Calculated properties

Mn5B2Si (space group I4/mcm, no. 140) by WC → net moment 0.96 μB per atom [experimental value: saturation moment per atom 0.7662 μB (polycrystal, 5 K, SQUID magnetometry)]
Mo3NbS7Se (space group Pm, no. 6), -1.5% biaxial strain in the (001) plane by GFN1-xTB (tight binding) (remark: doubtful: it relaxed to a cell whose proportions differ from the given one's by over 8%) → calculated band gap 0.00 eV
MoZrN2 (space group P-6m2, no. 187), -1.5% biaxial strain in the (0001) plane by DFT-PBEsol → density of states within about 0.2 eV of the Fermi level 0.254 states/eV per atom, energy relative to the unstrained cell 9.889 meV/atom, mean in-plane stress, positive in tension -9.464 GPa
BiMg3 (space group Pm-3m, no. 221) by PET-OMAD-S (machine-learned potential) → volume 23.8 Å³ per atom
GaIn3P2As2 (space group Cm, no. 8), -0.5% uniaxial strain along [010] by DFT (LDA) (remark: doubtful: the gap is so narrow that the bands may be crossed or inverted) → calculated smallest direct gap 0.088 eV
Nb3TaC2N2 (space group R-3m, no. 166) by DFT-PBE → lattice constant a 3.149 Å, lattice constant c 30.81 Å, density 9.634 g/cm³, mean distance to the nearest neighbour 2.217 Å, shortest distance from N to its first shell of neighbours 2.208 Å, longest distance from N to its first shell of neighbours 2.244 Å
Zn2SnGeO6 (space group R3) by rigid-ion Morse (force field) → bulk modulus 165 GPa
CdNi2Br6, sheet, -2% uniaxial strain in its plane, at right angles to a shortest lattice vector by DFT-PBEsol → transverse strain in the plane 0.563 %